Calculated properties

| Formula | Symmetry | Case | Functional | Remark | Cell volume per atom [Å3/atom] | observed |
|---|---|---|---|---|---|---|
| orthorhombic SrTiO<sub>3</sub> | No. 38 | - | PET-OMAD-S (machine-learned potential) | - | 11.8 | SrTiO3 (Pm-3m): volume 11.91 Å³/atom (diffraction) |
| trigonal ordered Mg<sub>0.2</sub>Zn<sub>0.8</sub>O | No. 156 | +2% uniaxial strain along [1-100] | GGA-PBEsol | - | 11.9 | - |
| orthorhombic Ru<sub>5</sub>CoSi<sub>2</sub>Ge | No. 38 | - | PET-OMat-S (machine-learned potential) | - | 13.4 | - |
| tetragonal ordered Ga<sub>0.5</sub>Al<sub>0.5</sub>Sb | No. 115 | +3% uniaxial strain along [110] | DFT-LDA | - | 28.4 | - |
| rhombohedral V<sub>2</sub>CSi | No. 166 | - | GGA-PBEsol | - | 11.3 | - |
| GaSb | - | +3% biaxial strain in the (001) plane | GGA-PBEsol | - | 29.4 | - |
| hexagonal BNbC<sub>2</sub> | No. 186 | - | RPBE | - | 10.6 | - |
| zinc-blende GaP | F-43m | - | PBE+D3(BJ) | - | 20.5 | volume 20.24 Å³/atom (diffraction) |
| δ-WN | No. 187 | - | GGA-PBEsol | - | 10.0 | volume 10.23 Å³/atom (diffraction) |
| monoclinic ordered NaCl<sub>0.6</sub>I<sub>0.4</sub> | No. 12 | -0.5% biaxial strain in the (001) plane | PET-OMAD-S (machine-learned potential) | - | 26.2 | - |
| tetragonal Pb<sub>3</sub>ZrTi<sub>2</sub>O<sub>9</sub> | No. 99 | -1% biaxial strain in the (001) plane | GGA-PBEsol | - | 13.1 | - |
| orthorhombic Ca<sub>2</sub>TiSnO<sub>6</sub> | No. 25 | - | rigid-ion Morse (force field) | doubtful | 12.2 | - |
| tetragonal KLaHf<sub>2</sub>O<sub>6</sub> | No. 123 | - | GGA-PBEsol | - | 13.6 | - |
| HfSiO4 | Cmmm | -3% biaxial strain in the (001) plane | GGA-PBE | - | 10.0 | unstrained HfSiO4 (I41/amd): volume 10.73 Å³/atom (diffraction) |
| trigonal ordered Cd<sub>0.5</sub>Zn<sub>0.5</sub>Te | No. 156 | - | PBEsol+D3 | - | 29.9 | - |
| orthorhombic SnTe | No. 63 | -1.5% uniaxial strain along [100] | rev-vdW-DF2 | - | 31.7 | unstrained SnTe (Fm-3m): volume 31.45 Å³/atom (diffraction) |